DFT results

crystal  space group  case  functional  remark  result  measured
FeCrGe  P6_3/mmc  -  PET-OMat-S (machine-learned potential)  -  c11 150.5 GPa; c12 221.1 GPa; c13 39.65 GPa; c33 265.1 GPa; c44 9.70 GPa  -
Fe2PtNi  P3m1  -  PW91  -  density of states within about 0.2 eV of the Fermi energy 1.010 states/eV per atom; avg. Fermi velocity vF 2.902 10⁵ m/s; spin polarisation of the electronic states near the Fermi level -63.79 %; largest atomic spin magnetic moment 2.756 μB  -
Zr2VWSe8  -  two-dimensional crystal, on the lattice of Zr2VWS8  DFT-PBEsol  doubtful  largest atomic spin magnetic moment 0.965 μB  -
ZrHfO4  P21/c  -  DFT-PBEsol  -  atomic volume 12.6 Å³/atom  -
A15 Mo3Al  Pm-3n  -  DFT-PBE  -  unit cell dimension a 4.968 angstrom; D_calc 8.527 g cm⁻³; nearest-neighbor distance averaged over all atoms 2.557 angstrom  a = 4.95 Å (A15), density 8.619 g/cm³ (X-ray)
cubic SrSnO3  -  -  DFT-PBE  -  atomic volume 13.8 Å³/atom  SrSnO3 (Pnma): volume 13.07 Å³/atom (diffraction)
InGa4AsSb4  R3m  +2% biaxial strain in the (0001) plane  PET-OMat-S (machine-learned potential)  -  atomic volume 31.0 Å³/atom  -
Cs2PbSnCl6  P4/mmm  +5.4% shear strain between [110] and [001]  DFT-PBEsol  -  harmonic average of the effective mass of holes over crystal directions 0.116 mₑ; energy relative to the unstrained structure 1.584 meV per atom; shear component of the stress tensor 0.272 GPa  -
Na4SnS4  P-421c  -  DFT (r2SCAN)  -  calculated lowest direct band-gap energy E_dir 2.562 eV  -
TaTi3Si4  Pmmm  -  DFT (r2SCAN)  -  atomic volume 14.8 Å³/atom  -
wurtzite MgTe  -  -1.5% biaxial strain in the (10-10) plane  DFT-PBE  -  electron effective mass 0.17 mₑ  -
HfGeN2  P4/mmm  -  DFT-PBE  -  atomic volume 11.9 Å³/atom  -
WMo7N8  P-6m2  -  DFT-PBEsol  -  atomic volume 9.8 Å³/atom  -
ZrTi4N5  R-3m  -  DFT-PBEsol  -  formation energy from the elements -1.90 eV per atom  -
BaSrRu2O6  Imm2  -  SevenNet-0 (machine-learned potential)  -  atomic volume 13.0 Å³/atom  -
SnSi3C2Ge2  Pmm2  -  DFT-PBE  -  density of states within about 0.2 eV of the Fermi energy 0.219 states/eV per atom  -